{"compound": "FeCoO2", "space_group": "P4/mmm", "method": "LAK", "remark": "not the ground state", "total magnetic moment per atom [Bohr magnetons per atom]": 1.75}
{"compound": "AlSc2Ga3N6", "space_group": "P3m1", "system": "-2% uniaxial deformation along [0001]", "method": "PBEsol", "average volume per atom [Å³ per atom]": 9.7}
{"compound": "ordered GaP0.6As0.4", "space_group": "Imm2", "method": "PET-OMAD-S+D3(BJ) (machine-learned potential)", "lowest zone-center optical phonon frequency (negative if imaginary) [cm-1]": 61.20}
{"compound": "double perovskite Cs2AgGaBr6", "space_group": "Fm-3m", "method": "PET-OMat-S (machine-learned potential)", "remark": "doubtful: the cell is unstable against strain in DFT", "C11 [GPa]": 19.31, "C12 [GPa]": 24.33, "C44 [GPa]": 10.45}
{"compound": "ordered AlP0.5Sb0.5", "space_group": "R3m", "system": "-2% uniaxial deformation along [0001]", "method": "GLLB-SC", "remark": "doubtful", "electron effective mass [mₑ]": 0.20}
{"compound": "SnGe4SeTe4", "space_group": "R3m", "method": "PBEsol", "unit-cell edge length a [Å]": 4.170, "lattice parameter c [Å]": 52.38, "crystal density [g/cm³]": 6.306, "nearest-neighbor distance averaged over all atoms [Å]": 2.837, "minimum distance from Te to its nearest neighbors [Å]": 2.835, "largest Te–ligand distance in the first coordination shell [Å]": 3.118}
{"compound": "PdRu3Ge2Si2", "space_group": "Pm", "system": "same cell size and shape as PdNi3Ge2Si2", "method": "PBEsol", "DOS near EF (about ±0.2 eV) [states/eV per atom]": 0.609}
{"compound": "ZrVAl6", "space_group": "P4/mmm", "method": "MACE-MPA-0 (machine-learned potential)", "C44 [GPa]": 79.38, "νH": 0.277, "aggregate compressional wave velocity VP [km/s]": 6.832, "polycrystalline shear wave velocity [km/s]": 3.792, "Debye characteristic temperature from elastic data [K]": 500.4}
{"compound": "TaVC2", "space_group": "P-6m2", "system": "under 3 GPa pressure", "method": "PBEsol", "density of states at the Fermi energy [states/eV per atom]": 0.402, "mean Fermi speed [10⁵ m/s]": 4.565}
{"compound": "ordered Cd0.5Hg0.5Te", "space_group": "Pmn21", "method": "PBEsol+D3", "lowest zone-center optical phonon frequency (negative if imaginary) [cm-1]": 20.09}
{"compound": "TiNbC2", "space_group": "P4/mmm", "method": "r2SCAN", "ΔEf [eV/atom]": -0.90}
{"compound": "AuCuNiSn", "space_group": "Pmn21", "system": "ε = +1% along [001], all other strain components zero", "method": "LDA", "DOS near EF (about ±0.2 eV) [states/eV per atom]": 0.470}
{"compound": "La2AgGa", "space_group": "P4/mmm", "system": "at 6 GPa", "method": "PBEsol", "unit-cell edge length a [Å]": 3.530, "lattice parameter c [Å]": 7.610, "crystal density [g/cm³]": 7.976, "nearest-neighbor distance averaged over all atoms [Å]": 3.123}
{"compound": "wurtzite aluminum antimonide", "method": "PBEsol", "average volume per atom [Å³ per atom]": 29.1, "experiment": "AlSb (F-43m): volume 28.86 Å³/atom (diffraction)"}
{"compound": "PtCu", "space_group": "P3m1", "system": "biaxially strained by +2.25% in the (0001) plane", "method": "r2SCAN", "unit-cell edge length a [Å]": 2.767, "lattice parameter c [Å]": 12.66, "crystal density [g/cm³]": 15.34, "nearest-neighbor distance averaged over all atoms [Å]": 2.579, "minimum distance from Pt to its nearest neighbors [Å]": 2.619, "largest Pt–ligand distance in the first coordination shell [Å]": 2.877, "experiment": "unstrained PtCu (hongshiite, R-3m): density 15.75 g/cm³"}
{"compound": "GeC5Si2", "space_group": "Cm", "system": "+2% uniaxial deformation along [100]", "method": "r2SCAN", "calculated energy band gap [eV]": 1.49}
{"compound": "GeSSe", "space_group": "P3m1", "method": "PBE+D3(BJ)", "arithmetic mean of the Voigt and Reuss shear moduli [GPa]": 22.17, "Young's modulus (Voigt–Reuss–Hill average) [GPa]": 56.16, "C11 [GPa]": 127.0, "C12 [GPa]": 43.77, "C13 [GPa]": 17.60, "C33 [GPa]": 33.71}
{"compound": "rock-salt SrTe", "space_group": "Fm-3m", "system": "+2.4% uniaxial strain along [001], other dimensions held", "method": "LDA", "calculated Eg^dir [eV]": 2.181, "experiment": "unstrained SrTe (Fm-3m): smallest direct gap 3.6 eV (optical spectroscopy)"}
{"compound": "WV2S6", "system": "two-dimensional (2D) nanosheet", "method": "LDA", "work function φ [eV]": 6.15}
{"compound": "strontium hydride", "space_group": "Fm-3m", "method": "GW (G₀W₀@LDA)", "calculated Eg^dir [eV]": 4.767}
{"compound": "Th2AlH4", "space_group": "I4/mcm", "method": "r2SCAN", "C33 [GPa]": 218.2, "C44 [GPa]": 67.40, "νH": 0.225, "aggregate compressional wave velocity VP [km/s]": 4.710, "polycrystalline shear wave velocity [km/s]": 2.804, "Debye characteristic temperature from elastic data [K]": 387.5}
{"compound": "B1 indium nitride", "system": "biaxially strained by +0.8% in the (001) plane", "method": "MACE-MPA-0 (machine-learned potential)", "lowest zone-center optical phonon frequency (negative if imaginary) [cm-1]": 174.4}
{"compound": "SnMoS2Se2", "space_group": "P3m1", "system": "biaxially strained by -0.8% in the (0001) plane", "method": "PBE+D3(BJ)", "DOS near EF (about ±0.2 eV) [states/eV per atom]": 0.256, "E_strained − E_unstrained [meV per atom]": 1.813, "⟨σ∥⟩ (tension positive) [GPa]": -1.338}
{"compound": "ordered Cd0.8Hg0.2S", "space_group": "Cm", "method": "HSE06@PBE", "calculated energy band gap [eV]": 1.65}
{"compound": "Sc2Y3In3O12", "space_group": "R3", "method": "PBEsol", "remark": "doubtful", "hole eff. mass (directional harmonic avg.) [mₑ]": 2.872}
{"compound": "sodium germanate", "space_group": "Cmc21", "system": "under 10 GPa pressure", "method": "r2SCAN", "average volume per atom [Å³ per atom]": 12.1, "experiment": "Na2GeO3 (Cmc21) at ambient pressure: volume 13.83 Å³/atom (diffraction)"}
{"compound": "PdNiSi2", "space_group": "Pmn21", "system": "biaxially strained by -2.4% in the (010) plane", "method": "PBE", "DOS near EF (about ±0.2 eV) [states/eV per atom]": 0.295}
{"compound": "HfTiO4", "space_group": "I-4m2", "system": "+0.75% biaxial strain in the (001) plane", "method": "PBE", "average volume per atom [Å³ per atom]": 13.0}
{"compound": "ordered Hf0.75Zr0.25O2", "space_group": "Pmm2", "system": "biaxially strained by +1.5% in the (010) plane", "method": "r2SCAN+rVV10", "hole eff. mass (directional harmonic avg.) [mₑ]": 1.266, "E_strained − E_unstrained [meV per atom]": 4.448, "⟨σ∥⟩ (tension positive) [GPa]": 4.149}
{"compound": "corundum-type titanium(III) oxide", "system": "biaxially strained by +1% in the (10-10) plane", "method": "PBEsol", "remark": "doubtful", "DOS near EF (about ±0.2 eV) [states/eV per atom]": 0.430}
{"compound": "RuCo2NiSi8", "space_group": "C2/m", "system": "under 6 GPa pressure", "method": "PBEsol", "DOS near EF (about ±0.4 eV) [states/eV per atom]": 0.337}
{"compound": "ordered Ta0.5Nb0.5P", "space_group": "Imm2", "method": "MACE-MPA-0 (machine-learned potential)", "remark": "without LO-TO splitting", "highest-frequency Γ mode without LO–TO splitting [cm-1]": 309}